DFT results

Compound; Space group; Case; Theory; Result; lab value
BaMnS3; P6_3/mmc; -; MACE-MPA-0 (machine-learned potential); lowest Γ-point phonon frequency excluding acoustic modes (imaginary reported as negative) 45.09 cm^-1; -
Y2CoGa8; P4/mmm; +1% axial strain in the [001] direction; GGA-PBE; "length of lattice vector a 4.235 angstrom; c lattice constant 11.26 angstrom; theoretical density 6.532 g/cm3; mean NN distance 2.763 angstrom; minimum first-shell distance around Ga 2.484 angstrom; d_max from Ga to its first coordination shell 3.053 angstrom"; unstrained Y2CoGa8 (tetragonal Ho2CoGa8 type, P4/mmm): a = 4.249, c = 11.053 Å (powder XRD)
BN; F-43m; -1% biaxial strain in the (001) plane; DFT-LDA; calculated direct gap Eg,dir 8.651 eV; BN (hexagonal (layered), P63/mmc): smallest direct gap = 6.42 eV (film, 300 K, photocurrent excitation spectroscopy)
moissanite-6H (silicon carbide); -; -; GGA-PBEsol; electron band mass 0.49 mₑ; electron mass = 0.69 m_e (6H)
Li2PbGeSe4; I-4; -; PBE+D3(BJ); electron band mass 0.75 mₑ; -
InGaAlP3; Cm; -; GFN1-xTB (tight binding); cell volume per atom 23.1 Å³/atom; -
Ta2W2CN; P2/m; +0.75% axial strain in the [100] direction; r²SCAN; cell volume per atom 13.0 Å³/atom; -
TiWAl6; C2/m; -; PET-OMat-S (machine-learned potential); cell volume per atom 15.4 Å³/atom; -